We ran mBJ on ordered AlP$_{0.25}$As$_{0.25}$Sb$_{0.5}$ [R3m] and found that its calculated minimum direct energy gap is 1.161 eV.
When Zn$_{2}$MgS$_{2}$Se [P3m1] is calculated with LDA, the calculated minimum direct energy gap is 1.491 eV.
When Ag2PbGeCl6 [R3] is calculated with WC, the calculated minimum direct energy gap is 2.558 eV.
We ran HSE06+D3(BJ) on ZrSe$_{3}$ (zirconium triselenide) [P2$_{1}$/m] (+2% uniaxial strain along [010]) and found that its calculated minimum direct energy gap is 1.238 eV, its E(ε) − E(0) is 3.573 meV/atom and its stress along the uniaxial loading direction (positive for tension) is 2.521 GPa.
Experimentally, LuVO4 (I41/amd) has a band gap of 3.79 eV (normal-incidence reflectance maximum). When LuVO$_{4}$ (lutetium orthovanadate) [Cmcm] is calculated with DD-r2SCANH, the calculated minimum direct energy gap is 6.028 eV.
When SnSiO4 [I-4] (at 5 GPa) is calculated with DD-RSH-CAM, the calculated minimum direct energy gap is 7.521 eV.
We ran HSE06 on RaIn2H6 [R3m] and found that its calculated minimum direct energy gap is 2.810 eV and its hole effective mass (harmonic mean over directions) is 1.120 m_0.
When Cd3Hg2S4Te [Imm2] (-3% biaxial strain in the (100) plane) is calculated with GW (G0W0 from r2SCAN), the calculated minimum direct energy gap is 0.679 eV.
We ran HSE06 on IrRbS$_{2}$ [R3m] and found that its calculated minimum direct energy gap is 2.440 eV.
When Ba2AlNbO6 [Fm-3m] is calculated with TASK, the calculated minimum direct energy gap is 4.023 eV.
When SnWS$_{4}$ [P-6m2] is calculated with HSE06+D3(BJ), the calculated minimum direct energy gap is 1.679 eV, the hole effective mass (harmonic mean over directions) is 0.782 m_0, the single-crystal elastic constant C11 is 222.9 GPa, the single-crystal elastic constant C12 is 66.70 GPa, the single-crystal elastic constant C13 is 9.50 GPa and the single-crystal elastic constant C33 is 64.04 GPa.
When Al$_{3}$In$_{2}$Sc$_{2}$N$_{7}$ [R3m] is calculated with r2SCAN+D3(BJ)-ATM, the calculated minimum direct energy gap is 1.983 eV.
When Al$_{2}$GaSb$_{3}$ [C222$_{1}$] is calculated with rMGGAC, the calculated minimum direct energy gap is 1.607 eV.
We ran HSE06 on Ca2SnGeAs4 [I-4] and found that its calculated minimum direct energy gap is 1.446 eV and its hole effective mass (harmonic mean over directions) is 0.296 m_0.
When Ag2WSe4 [I-42m] is calculated with DD-r2SCANH, the calculated minimum direct energy gap is 2.246 eV.
Measurements on WO2Cl2 (Cc) find a band gap of 2.8 eV (UV-vis diffuse reflectance). We ran HSEsol on WO2Cl2 [Cmcm] and found that its calculated minimum direct energy gap is 3.495 eV.